Computed values

HfSeTe, isolated sheet, under an in-plane biaxial strain of +2.4% by DFT-r2SCAN (remark: doubtful) → IP 5.3 eV
Ta2O5 (tantalum pentoxide) (space group I4/mmm), pressurized to 4 GPa by DFT-PBEsol → atomic volume 18 Å³/atom [experiment: Ta2O5 (Pmmm) at ambient pressure: volume = 12.73 Å³/atom (diffraction)]
HfSi3O8 (space group C2) by SevenNet-0 (machine-learned potential) → ΔHf -3.0 eV/atom
SrSnRhO4 (space group I4mm) by DFT-PBE (remark: doubtful: it includes the strain energy of another functional's geometry) → ΔHf -1.3 eV/atom
Ga3AlAs3Sb (space group P3m1) by PBE+D3 (remark: doubtful: it includes the strain energy of another functional's geometry) → ΔHf -0.3 eV/atom
RbCl (space group Pm-3m), +3.6% uniaxial strain along [110], other dimensions held by DFT-PBEsol (remark: without LO-TO splitting) → maximum zone-center phonon frequency (no LO-TO splitting) 101 cm⁻¹ [experiment: RbCl (Fm-3m): highest zone-centre phonon = 118 cm⁻¹ (film, far-infrared transmission)]
BiVO4 (space group P-4m2), at 5 GPa by rev-vdW-DF2 → total density of states (TDOS) at EF 0.438 states/eV per atom
KNaNiF4 (space group Fmm2) by PW91 → maximum local spin moment 1.583 μ_B
ZrCoP (space group F-43m) by MACE-MPA-0 (machine-learned potential) → isotropic aggregate VP 6.468 km/s, transverse sound velocity vt of the polycrystalline aggregate 3.055 km/s, Debye characteristic temperature from elastic data 411.8 K
ScGe2SbS5 (space group P3m1) by GW (G₀W₀@PBE) → calculated E_gap 1.0 eV
bcc niobium by revPBE → atomic volume 18 Å³/atom [experiment: volume = 18.07 Å³/atom (diffraction)]
B20 ruthenium monosilicide, +3.6% (001) biaxial strain, out-of-plane dimension fixed by DFT-PBEsol (remark: doubtful: the gap is so narrow that the bands may be crossed or inverted) → calculated E_gap 0.1 eV [experiment: unstrained RuSi (P213): band gap = 0.31 eV (activated resistivity)]